First-principles data

## alpha-Si3N4 (space group P31c), +1.5% biaxial strain in the (11-20) plane
DFT-HSE06 results
calculated band gap: 6.17 eV
experiment: unstrained Si3N4 (P31c): optical gap = 5.6 eV (powder, diffuse reflectance edge)

## ZnRhF6 (space group R-3), +0.8% biaxial strain in the (0001) plane
DFT-HSE06 results
magnetic moment: 0.12 μB/atom

## B3N2As (space group P3m1), at 6 GPa
DFT-PBEsol results
resistivity times mean free path, ρλ (along c): 23.40 10⁻¹⁶ Ω m²

## PdRuLa2 (space group P4/mmm, No. 123)
DFT-HSE06 results
density of states within about 0.2 eV of the Fermi level: 0.253 states/eV per atom

## Y2CoPdC (space group P4/mmm)
DFT-PBEsol results
density of states within about 0.2 eV of the Fermi level: 0.476 states/eV per atom
shear modulus (Hill average): 58.95 GPa
Young's modulus (Hill average): 153.1 GPa
elastic constant C11: 232.0 GPa
elastic constant C12: 58.96 GPa
elastic constant C13: 51.26 GPa

## VSbO5 (space group C2/c, No. 15)
DFT-HSE06 results
volume: 14.4 Å³/atom

## V2CdZnCu2O8 (space group C2/m, No. 12)
DFT-r2SCAN results
remark: without LO-TO splitting
highest zone-center phonon: 842 cm-1

## Al2Ga2PAs3 (space group Fmm2, No. 42), under biaxial strain of +1.5% in the (001) plane
DFT-r2SCAN results
lattice constant a: 8.071 Å
lattice constant b: 8.071 Å
lattice constant c: 11.08 Å
density: 4.135 g/cm³
mean distance to the nearest neighbour: 2.420 Å
shortest distance from P to its first shell of neighbours: 2.392 Å